Calculated properties

With r2SCAN+rVV10, we obtain for rhombohedral Ba2Ag17 (No. 166) a bulk modulus of 79 GPa.

Calculations on trigonal Cr2WO6 (No. 162) with r2SCAN yield a shear modulus of 147 GPa and a Young's modulus of 371 GPa.

With r2SCAN, we obtain for Th2IrN2 (I4/mmm) a volume of 20 Å³/atom.

With r2SCAN, we obtain for tetragonal BeThF6 (No. 82) a density of 4.75 g/cm³, an energy above competing phases of 55 meV/atom and a cohesive energy of 5.91 eV/atom.

Calculations on NaLiSiF6 (F-43m) with PBE yield a density of 2.70 g/cm³, an energy above competing phases of 33 meV/atom and a cohesive energy of 4.65 eV/atom.

With r2SCAN, we obtain for Gd2Fe2SiC (Immm) a computed band gap of 0.0 eV.

With r2SCAN, we obtain for G-phase V6Ni16Si7 a density of 7.20 g/cm³, an energy above competing phases of -19 meV/atom, a cohesive energy of 5.16 eV/atom and a states at Fermi level of 0.64 per eV per atom.

Calculations on CsSbBr6 (R-3m) with r2SCAN+rVV10 yield a computed band gap of 0.4 eV.

With r2SCAN, we obtain for MgVReO7 (P21) a formation energy of -2.2 eV/atom.

With r2SCAN+U, we obtain for Fe3VO6 (Pna21) a density of 4.87 g/cm³ and an energy above competing phases of 67 meV/atom.

With r2SCAN+rVV10, we obtain for orthorhombic (NO2)BiF6 (No. 65) a density of 4.51 g/cm³, an energy above competing phases of -85 meV/atom and a cohesive energy of 3.29 eV/atom.

Measurements on InSb0.5As0.5 (alloy, zinc blende, F-43m) find a band gap of 0.11 eV (film, 5 K, magneto-infrared transmission). With HSE06+D3, we obtain for tetragonal ordered InSb0.5As0.5 (No. 122) a computed least direct gap of 0.54 eV, a density of 5.86 g/cm³ and an energy above competing phases of 11 meV/atom.

Calculations on monoclinic V4C2N (No. 5) (compare: mixture) with PBEsol yield a volume in PBEsol of 9.63 Å³ per atom and a formation energy in PBEsol of -0.821 eV per atom.

With r2SCAN+rVV10, we obtain for tetragonal Ba2ZrO4 (No. 123) a density of 6.05 g/cm³ and a cohesive energy of 6.55 eV/atom.

Calculations on LuRhGe (P-62m) with PBEsol, harmonic yield a lowest optical phonon at Γ (negative if imaginary) by PBEsol of 63 cm⁻¹, a highest phonon at Γ without the LO shift by PBEsol of 234 cm⁻¹, a lowest phonon among the waves that double the cell (negative if imaginary) by PBEsol of 26 cm⁻¹, a most imaginary phonon (negative, or 0 if there is none) by PBEsol of 0 cm⁻¹, a top of the phonon spectrum by PBEsol of 258 cm⁻¹ and a mean phonon frequency by PBEsol of 148 cm⁻¹.

With HSE06, we obtain for orthorhombic LiOH·2H2O (No. 40) a computed band gap of 6.6 eV.